First-principles data

- monoclinic Mg7Si4O14(OH)2 in C2, No. 5: DFT-PBE formation energy -2.58 eV per atom
- Ti3AlC2 in P63/mmc: vdW-DF-cx formation energy -0.86 eV per atom
- orthorhombic La3Ni in Pnma, No. 62: PBE+D3 formation energy -0.17 eV per atom; vs experimental value: formation enthalpy = -52.1 kJ/mol
- monoclinic CsSbSe2 in P2_1/c, No. 14: vdW-DF-cx formation energy -0.73 eV per atom
- zinc-blende BeTe: PBE+D3 formation energy -0.30 eV per atom
- jacobsite (MnFe2O4): optB88-vdW formation energy -1.57 eV per atom; vs experimental value: formation enthalpy = -292.8 kcal/mol (spinel, 298 K, galvanic cell EMF)
- monoclinic NiP2: BEEF-vdW formation energy -0.34 eV per atom; vs experimental value: formation enthalpy = -129.3 kJ/mol (298 K, relative to white phosphorus)
- rock-salt LaS: rVV10 formation energy -2.23 eV per atom; vs experimental value: formation enthalpy = -455 kJ/mol, or -2.36 eV/atom (298 K, thermochemical tables)
- tetragonal ThOTe in P4/nmm, No. 129: LAK (remark: it relaxed far from the starting structure) formation energy -2.89 eV per atom
- alpha-MnMoO4 in C2/m: revPBE formation energy -1.78 eV per atom; vs experimental value: formation enthalpy = -290.7 kcal/mol (298 K)
- MnPd in Pm-3m: optB86b-vdW formation energy -0.29 eV per atom
- Pb2MnO4 in P-421c: optB86b-vdW formation energy -1.53 eV per atom